Simulation summary

According to LDA, AlO (space group Immm) has a volume of 12.3 Å³ per atom.

As measured, Ba2ZrO4 (I4/mmm) has a = 4.205, c = 13.587 Å (diffraction). At the r2SCAN level, K2NiF4-type Ba$_2$ZrO$_4$ shows a lattice constant a of 4.197 Å, a lattice constant c of 13.47 Å, a density of 6.017 g/cm³, a mean distance to the nearest neighbour of 2.256 Å and a longest distance from Ba to its first shell of neighbours of 2.970 Å.

At the HSE06 level, ScCdGaAl (space group Pmmm) shows a density of states within about 0.2 eV of the Fermi level of 0.254 states/eV per atom, a mean Fermi velocity of 9.418 10⁵ m/s, a shear modulus (Hill average) of 55.54 GPa, a Young's modulus (Hill average) of 135.2 GPa, a Poisson's ratio (Hill average) of 0.217 and a longitudinal speed of sound in a polycrystal of 5.204 km/s.

According to PBEsol, NaICl6 (space group R-3) has a static dielectric constant of 8.8.

According to MACE-MPA-0 (machine-learned potential), MgAg$_2$ZrSe$_4$ (space group I$\bar{4}$2m) has an elastic constant C44 of 9.59 GPa, a Poisson's ratio (Hill average) of 0.398, a longitudinal speed of sound in a polycrystal of 3.208 km/s, a transverse speed of sound in a polycrystal of 1.319 km/s and an elastic Debye temperature of 145.2 K.

At the PBEsol+U+SOC level, CsAuMnTe$_2$ (space group Cmme) (remark: not the ground state) shows a net magnetic moment of 1.00 μB per atom.

At the r2SCAN level, CdGaAlSTeSe$_2$ (space group P1) shows a formation energy of -0.80 eV per atom.

At the MS-B86bl level, ordered Hf$_{1.5}$Ti$_{0.5}$Rh (space group P4mm) shows a volume of 17.6 Å³ per atom.

According to r2SCAN, Pd$_2$AuSn$_2$ (space group P3m1) (at 3 GPa) has a lattice constant a of 4.432 Å, a lattice constant c of 5.601 Å, a density of 11.28 g/cm³, a mean distance to the nearest neighbour of 2.681 Å and a mean distance from the Pd site to its 11 nearest neighbours of 2.840 Å.

According to PBEsol, SrCaNI (space group R3m) has a theoretical smallest direct gap of 2.084 eV.

At the HSE06 level, Ag3Si2 (space group R-3m) shows a formation energy of 0.31 eV per atom.

According to HSE06, TiPt$_4$ (space group I4/m) has an elastic constant C33 of 327.4 GPa, an elastic constant C44 of 104.5 GPa, a highest zone-centre vibration of the computed cell of 179.4 cm⁻¹, a Poisson's ratio (Hill average) of 0.357, a longitudinal speed of sound in a polycrystal of 4.468 km/s and a transverse speed of sound in a polycrystal of 2.109 km/s.